Compound, Symmetry, Theory, Remark, Result, measured
LiN3, R-3m, PET-MAD-S 1.6 (machine-learned potential), without LO-TO splitting, highest optical phonon frequency at Γ 2223 cm⁻¹, LiN3 (C2/m): highest zone-centre phonon = 2092 cm⁻¹ (infrared-active asymmetric azide stretch)
BaInPdCd, R3m, DFT (LDA), -, formation enthalpy -0.48 eV atom⁻¹, -